Computed values

Crystal & Symmetry & Case & expt. & Functional & Remark & Calculated electronic band gap [eV] \\
\hline
CdSc2Ag & P4/mmm & - & - & HSE06 hybrid DFT & - & 0.00 \\
Rh$_2$ZnIn & P4/mmm & (110) in-plane biaxial strain of +2% & - & HISS & - & 0.00 \\
Al$_4$N$_3$Sb & P3m1 & under 3 GPa pressure & - & TM & - & 0.00 \\
Bi2OS2 & P4/nmm & -3% biaxial strain in the (110) plane & unstrained Bi2OS2 (tetragonal layered, CeOBiS2 type, P4/nmm): band gap = 0.99 eV (powder, diffuse reflectance) & HSE06+D3 & - & 1.04 \\
NaYRuH$_6$ & F$\bar{4}$3m & - & - & PBEsol+DMFT & - & 2.67 \\
Li3NbO4 & I4/mmm & - & - & TASK & - & 2.07 \\
Be$_2$ZnAs$_2$ & P3m1 & - & - & TASK & - & 0.00 \\
NiAg3In2 & P-3m1 & - & - & AM05 & - & 0.00 \\
AlGa$_2$NAs$_2$ & Imm2 & uniaxial strain ∥ [100]: +2.25%, transverse dimensions constant & - & HSE06 hybrid DFT & - & 0.41 \\
Sn$_2$F$_3$Br & Cmcm & - & - & rVV10 & - & 2.40 \\
WGeSi & P$\bar{6}$2m & - & - & HSE06 hybrid DFT & - & 0.00 \\
Cs2SrZnBi2 & P-4m2 & - & - & PBEsol+D3 & - & 0.27 \\
tetragonal perovskite BaPbO$_3$ & - & - & - & DFT (PBEsol) & doubtful: the gap is so narrow that the bands may be crossed or inverted & 0.08 \\
ScSbSe$_3$ & P2$_1$/m & - & - & HSE06 hybrid DFT & - & 1.07 \\
Cd$_2$Mg$_2$SeTe$_3$ & R3m & - & - & r²SCAN+D3(BJ) & - & 1.63 \\
ZnMoF$_6$ & R$\bar{3}$ & - & - & GW (G0W0 from HSE06) & - & 4.41 \\
Cs2SeCl4Br2 & I4/mmm & +1.5% biaxial strain in the (001) plane & - & HSE06 hybrid DFT & - & 2.88 \\
ZrTeS$_4$ & C2/m & - & - & DFT-LDA & - & 0.69 \\
Cd$_2$SnO$_4$ & Pbam & - & - & DD-PBE0 & - & 2.44 \\
Na$_2$BiSbSe$_4$ & P2/m & - & - & evGW0@PBEsol & - & 1.36 \\
Mg$_3$HgTe$_4$ & P$\bar{4}$3m & under 6 GPa pressure & - & RS-DDH+SOC & - & 2.12 \\
YCu$_3$Ge & P4mm & fixed YPt$_3$Ge cell & - & AM05 & - & 0.00 \\
Pt2B & P63/mmc & +2.25% biaxial strain in the (0001) plane & - & HISS+SOC & - & 0.00 \\
Al$_3$As$_2$Sb & P3m1 & under 4 GPa pressure & - & B3LYP & - & 1.74 \\
TiVN & P3m1 & - & - & r2SCAN meta-GGA & - & 0.00 \\
Pt$_2$MgGa & P4/mmm & - & - & mBEEF & - & 0.00 \\
Li3AgCl4 & R3m & +2% biaxial strain in the (0001) plane & - & HSE06 hybrid DFT & - & 4.21 \\
KTaF$_6$ & P4$_2$/mcm & - & - & HSE06 hybrid DFT & - & 8.54 \\
SrAg$_3$Ga$_2$ & P6/mmm & - & - & SCAN+rVV10 & - & 0.00 \\
Sr$_2$Ag$_3$In & Cm & under 1 GPa pressure & - & HSEsol+SOC & - & 0.00 \\
AlSbO4 & Cmcm & - & - & DFT (PBEsol) & - & 1.24 \\
Al$_4$As$_3$Sb & Pmm2 & - & - & DSH & - & 1.53 \\